Computed values

Au2AlAsSe4 (No. 82) / r2SCAN / volume: 25.8 Å^3/atom
hcp Hf (P63/mmc) / optB88-vdW / volume: 22.4 Å^3/atom; vs experimental value: volume 22.35 Å³/atom (diffraction)
Pt5CuP (P4/mmm) / PBEsol / volume: 14.6 Å^3/atom
RuOCl2 (No. 71), under 4 GPa / rVV10 / volume: 17.1 Å^3/atom
orthorhombic SiS2 (Ibam), -1% uniaxial strain along [001] / r2SCAN+D3(BJ) / volume: 23.9 Å^3/atom; vs experimental value: unstrained SiS2 (Ibam): volume 24.65 Å³/atom (diffraction)
TaMn2In (No. 123), in the ferromagnetic phase / PBEsol / volume: 14.8 Å^3/atom
CoFe (No. 62) / HSE06 / volume: 12.2 Å^3/atom; vs experimental value: CoFe (Pm-3m): volume 11.66 Å³/atom (diffraction)
Hf2FePdP2 (No. 115) / MS1 / volume: 16.3 Å^3/atom